DFT results

Calculations on a neutral sodium monovacancy in monoclinic NaHS (sodium sulfhydrate) (P2_1/m) (36-atom cell) with GGA-PBEsol yield a calculated largest energy gap near the Fermi level of 3.285 eV and a calculated energy gap between occupied and unoccupied states of 0.000 eV.

Calculations on stishovite (silicon(IV) oxide) (P4_2/mnm) with LDA yield a calculated largest energy gap near the Fermi level of 5.040 eV and a calculated energy gap between occupied and unoccupied states of 5.040 eV. In the lab, it shows an optical gap of 8.75 eV (single crystal, 290 K, optical absorption threshold).

With GGA-PBE, we obtain for an aluminum substitutional on gallium (site 1 of 3) in orthorhombic InGa5As6 (Pmm2) (1 in 10) a calculated largest energy gap near the Fermi level of 0.219 eV and a calculated energy gap between occupied and unoccupied states of 0.219 eV.

Calculations on a nitrogen substitutional on carbon in orthorhombic LiC (Immm) (1 in 16) with SCAN yield a calculated largest energy gap near the Fermi level of 3.183 eV and a calculated energy gap between occupied and unoccupied states of 0.000 eV.

With HSE06@PBE, we obtain for a neutral arsenic-on-phosphorus antisite defect in monoclinic Ga5P2As3 (Cm) (30-atom cell) (remark: doubtful) a calculated largest energy gap near the Fermi level of 1.743 eV. In experiments on undoped GaAs0.6P0.4 (alloy, F-43m), the band gap is 1.91 eV (300 K).

With PBE+D3(BJ), we obtain for a neutral sulfur-on-selenium antisite defect (site 1 of 7) in monoclinic Al8Se7S (Cm) (32-atom cell) a calculated largest energy gap near the Fermi level of 1.207 eV and a calculated energy gap between occupied and unoccupied states of 1.207 eV.

With HSE, we obtain for a neutral Al-on-In antisite (site 3 of 4) in In4AlP4As (Cm) (30-atom cell) a calculated largest energy gap near the Fermi level of 1.423 eV and a calculated energy gap between occupied and unoccupied states of 1.423 eV.

Calculations on rhombohedral SnSi3C4 (R3m) (under -0.5% of biaxial strain in the (111) plane (on the ordered crystal's own axes)) with HSEsol yield a calculated largest energy gap near the Fermi level of 2.500 eV and a calculated energy gap between occupied and unoccupied states of 2.500 eV.

With GGA-PBE, we obtain for In substituting for Al in GaAlO3 (P-1) (1 in 6) a calculated largest energy gap near the Fermi level of 2.820 eV and a calculated energy gap between occupied and unoccupied states of 2.820 eV. Experimentally, GaAlO3 (alloy, R-3c) has a band gap of 6.45 eV (film, XPS energy-loss onset).

With rev-vdW-DF2, we obtain for trigonal Sc2Ge2Te5 (P-3m1) a calculated largest energy gap near the Fermi level of 0.647 eV and a calculated energy gap between occupied and unoccupied states of 0.647 eV.

With r²SCAN, we obtain for trigonal In2GaP3 (P3m1) a calculated largest energy gap near the Fermi level of 1.034 eV and a calculated energy gap between occupied and unoccupied states of 1.034 eV.

Calculations on an indium substitutional on germanium in monoclinic Sn2GeSiO8 (P2) (1 in 4) with HSE yield a calculated largest energy gap near the Fermi level of 3.310 eV, a calculated energy gap between occupied and unoccupied states of 0.123 eV, a total magnetic moment per cell of 1 Bohr magnetons and a maximum local spin moment of 0.157 Bohr magnetons.